Computed values

tetragonal ordered In0.5Al0.5P [No. 122]; HSE06; calculated least direct gap: 2.34 eV; vs experiment: In0.5Al0.5P (alloy, F-43m): smallest direct gap 2.69 eV (film, 5 K)